SrZrRu6Si4 [P6/mmm, No. 191], pressure: 4 GPa by PBEsol → change in cell volume -1.951 %
Pb3Si2C3 [P3m1] by PET-OMat-S (machine-learned potential) → volume per atom 19 Å³ per atom
Ba2ZnSeO6 [Fm-3m, No. 225] by PBE (remark: without LO-TO splitting) → highest optical phonon frequency at Γ 581 cm-1
alpha-arsenic, -2.4% axial strain in the [1-100] direction by LDA → volume per atom 20 Å³ per atom [experimental value: unstrained As (R-3m): volume 21.53 Å³/atom (diffraction)]